First-principles data

We ran PBE on cubic BFO and found that its formation energy is -1.06 eV/atom.

We ran r2SCAN on Co3Ni2Si10 in C2/m (+2% uniaxial strain along [010]) and found that its density of states within about 0.4 eV of the Fermi level is 0.211 states/eV per atom.

We ran r2SCAN on lanthanum niobate in P-4m2, #115 and found that its hole mass (harmonic mean over directions) is 6.830 m_e.

We ran PBEsol on GeSi₃ in P-6m2, #187 ((11-20)-plane biaxial strain: -0.75%) and found that its strain normal to the (11-20) plane is 0.382 %.

When B4N3As in P-6m2 is calculated with PBE0 (remark: doubtful), the calculated smallest direct gap is 0.960 eV.

When a freestanding sheet of HfVS₄ (uniaxially strained in-plane by +1.6%, normal to a shortest lattice vector) is calculated with PBEsol, the density of states within about 0.2 eV of the Fermi level is 0.456 states/eV per atom, the spin polarisation near the Fermi level is 81.87 %, the largest spin moment on one atom is 0.987 μB, the energy relative to the unstrained cell is 1.771 meV/atom and the uniaxial stress, positive in tension is 1.165 N/m.

We ran PBE on Lu₄Se₃S in Pm-3m, #221 and found that its bulk modulus is 88 GPa.

When Sn₂Sb₂Se₅ in Cm, #8 is calculated with PBE, the volume is 29.3 Å³/atom.

We ran SevenNet-l3i5 (machine-learned potential) on Pb₄Si₃C in P3m1, #156 and found that its shear modulus (Hill average) is 11.84 GPa, its Young's modulus (Hill average) is 32.77 GPa, its elastic constant C11 is 70.83 GPa, its elastic constant C12 is 39.90 GPa, its elastic constant C13 is 33.97 GPa and its elastic constant C33 is 65.21 GPa.

We ran AM05 on ZrTaNb₂N₄ in P-6m2, #187 (-3% [0001] uniaxial strain) and found that its calculated band gap is 0.00 eV.

When Au₂Sb in P4/nmm, #129 is calculated with vdW-DF2, the density of states within about 0.2 eV of the Fermi level is 0.482 states/eV per atom.

We ran PET-MAD-S 1.6 (machine-learned potential) on Ti in P6/mmm (remark: without LO-TO splitting) and found that its highest zone-center phonon frequency is 217 cm-1.

We ran HSE06 on Bi₂Sb₂Se₃Te₃ in Cm, #8 (+1.12% shear deformation between [001] and [010]) (remark: doubtful: the step to a band edge, which was taken from another method's bands, may not hold here) and found that its calculated band gap is 0.00 eV.

We ran LDA on TaWMoS₆ in P3m1, #156 ((0001)-plane biaxial strain: -0.75%) and found that its density of states within about 0.2 eV of the Fermi level is 0.265 states/eV per atom.

We ran LDA on In₂TeSe in R3m, #160 and found that its formation energy is -0.39 eV/atom.

We ran PBEsol on Li₄Cu₂AgAl in R-3m, #166 and found that its formation energy is -0.04 eV/atom.

When tantala in Cmmm, #65 (-1.5% [100] uniaxial strain) is calculated with PBE (remark: without LO-TO splitting), the highest zone-center phonon frequency is 838 cm-1.

We ran PBE on Hf₄C₃N in R-3m, #166 (+1% biaxial (0001) strain at constant perpendicular cell length) and found that its mean distance to the nearest neighbour is 2.300 Å, its shortest distance from C to its first shell of neighbours is 2.275 Å and its longest distance from C to its first shell of neighbours is 2.369 Å.

When TaPtSi₄ in Amm2, #38 is calculated with PBE, the density of states within about 0.2 eV of the Fermi level is 0.446 states/eV per atom.

When Mo₂NiAl in Fm-3m, #225 (at 6 GPa) is calculated with PBEsol, the lattice constant a is 6.003 Å, the density is 8.523 g/cm³, the mean distance to the nearest neighbour is 2.599 Å and the mean distance from the Mo site to its 8 nearest neighbours is 2.599 Å.

When KAuBr₂ in P-3m1, #164 is calculated with PET-MAD-S 1.6 (machine-learned potential), the lowest optical phonon at the zone centre (negative if imaginary) is -27.82 cm⁻¹.

When fluorite-type strontium chloride ((001)-plane biaxial strain: -1%) is calculated with r2SCAN+D3(BJ)-ATM, the lowest optical phonon at the zone centre (negative if imaginary) is 149.6 cm⁻¹, the mean electronic relative permittivity is 2.807, the long-wavelength refractive index (mean over directions) is 1.675 and the birefringence (extraordinary less ordinary index) is 0.003. In experiments on unstrained SrCl2 (Fm-3m), the refractive index is 1.65 (at 589 nm). In experiments on unstrained SrCl2 (fluorite, Fm-3m), the electronic permittivity is 2.72.

We ran MACE-MPA-0 (machine-learned potential) on BaLaBi in I4/mmm and found that its formation energy is -0.78 eV/atom.

When TiW in Cmmm, #65 (-1.5% [010] uniaxial strain) is calculated with WC, the density of states within about 0.2 eV of the Fermi level is 1.373 states/eV per atom and the mean Fermi velocity is 4.110 10⁵ m/s.

We ran PBE+D3(BJ) on In₃GaTeSe₃ in P3m1, #156 (+2.25% shear deformation between [11-20] and [1-100]) and found that its mean distance to the nearest neighbour is 2.644 Å, its shortest distance from Te to its first shell of neighbours is 2.799 Å and its longest distance from Te to its first shell of neighbours is 2.799 Å.

When Rb₂TaNbO₆ in Fm-3m, #225 (in the K₂TaNbO₆ lattice) is calculated with HSE06@PBE, the calculated band gap is 3.59 eV.

We ran PBE on matlockite-type BaFCl (+1% [110] uniaxial strain) and found that its mean transverse strain is -0.306 %.

When CrFeBi2 in P-3m1 (on the lattice of CrFeSb2) is calculated with LDA (remark: doubtful: the run may have ended in a false, metastable or unconverged electronic or spin state), the net magnetic moment is 0.00 μB/atom.

We ran vdW-DF-C09 on monoclinic Ni₄B₃ ((100)-plane biaxial strain: +2%) and found that its density of states within about 0.4 eV of the Fermi level is 0.432 states/eV per atom, its energy relative to the unstrained cell is 6.878 meV/atom and its mean in-plane stress, positive in tension is 6.585 GPa.

When Co₂PtNi in C2/m, #12 is calculated with MACE-MPA-0 (machine-learned potential), the volume is 12.4 Å³/atom.

When cadmium pyroborate in P-1, #2 ((010)-plane biaxial strain: +1%) is calculated with PET-OMAD-S (machine-learned potential), the volume is 11.8 Å³/atom. Experimentally, unstrained Cd2B2O5 (P-1) has a volume of 11.68 Å³/atom (293 K, diffraction).

When trigonal selenium ((0001)-plane biaxial strain: +1%) is calculated with r2SCAN+rVV10, the energy relative to the unstrained cell is 0.171 meV/atom and the mean in-plane stress, positive in tension is 0.202 GPa.